Simulation summary

Within r²SCAN, the (100) surface of lanthanum osmium silicide (LaOs2Si2) in I4/mmm (6.3 Å film) is found to have a calculated bandgap energy of 0.00 eV. The (110) surface of CsCl-type LaHg in Pm-3m (5.5 Å film) was studied in GGA-PBE, where its electronic DOS in a window of about ±0.2 eV centered on the Fermi energy equals 1.581 states/eV per atom. Within PBE+D3(BJ), the Va_Ti^{0} defect in zirconium titanium sulfide (ZrTiS4) in P-3m1 (24-atom cell) (remark: doubtful: the moment doesn't fit the electron count, so bands are partly filled on this k-mesh) is found to have a total spin magnetic moment of the cell of 1.001 μB and a highest spin moment of any atom of 0.117 μB. Within GGA-PBE, FeSi-type MnSi is found to have a lattice parameter along the a axis of 4.517 angstrom, a density of 5.982 g/cm³, a mean nearest-neighbour (NN) spacing of 2.279 angstrom and a minimum atomic pair distance r_min of 2.279 angstrom. In the lab, it shows a = 4.556 Å (diffraction) and a density of 5.85 g/cm³ (X-ray). The Nb_In^{0} defect in Nb-Al-In compound Nb6AlIn in Pm-3 (32-atom cell, from the pure elements) was studied in rSCAN (remark: doubtful: it includes the strain energy of another functional's geometry), where its E_f equals -0.20 eV. Within r²SCAN, ZrSn3AsTe7 in Cm (far pair) is found to have an electronic DOS in a window of about ±0.4 eV centered on the Fermi energy of 0.512 states/eV per atom. Within HSE06@PBE, the (11-20) surface of Zn2SSe in P3m1 (7.7 Å film) is found to have a calculated bandgap energy of 3.57 eV. Within r²SCAN, the B_C defect in C in Fd-3m (1 in 32) is found to have a calculated widest band gap in the vicinity of the Fermi level of 4.168 eV and a calculated highest occupied to lowest unoccupied eigenvalue gap of 0.000 eV. Experiment gives undoped C (diamond, Fd-3m) a band gap of 5.47 eV. Within GGA-PBEsol, yttrium niobium oxide (YNbO4) in P2/c is found to have a static k value of 17.2. Within GGA-PBEsol, the hexagonal-diamond Ge(11-20) surface in P63/mmc (4.1 Å film, hydrogen-capped) is found to have an E_vac − E_CBM of 2.77 eV. tantalum niobium oxide (TaNb3O10) in Pm was studied in GGA-PBE, where its average volume per atom equals 17.9 Å³ per atom. titanium molybdenum nitride (TiMo3N4) in P-3m1 was studied in DFT-LDA, where its lattice parameter along the a axis equals 2.820 angstrom and its lattice constant c equals 11.13 angstrom. The Va_Zn^{0} defect in magnesium zinc oxide (MgZnO2) in P-4m2 (32-atom cell, from the pure elements) was studied in r²SCAN, where its E_f equals 6.60 eV. indium gallium aluminum oxide (InGaAl2O6) in Pm was studied in revPBE (remark: doubtful: it includes the strain energy of another functional's geometry), where its heat of formation equals -2.03 eV per atom. A sheet of cobalt selenide (CoSe) in P4/nmm (1 layer) was studied in PBE+D3(BJ), where its cleaving energy equals 0.68 J m⁻². Within r²SCAN, Bi substituting for Sn in CoSn2 in I4/mcm (1 in 16) is found to have an energy of substitution of 0.76 eV.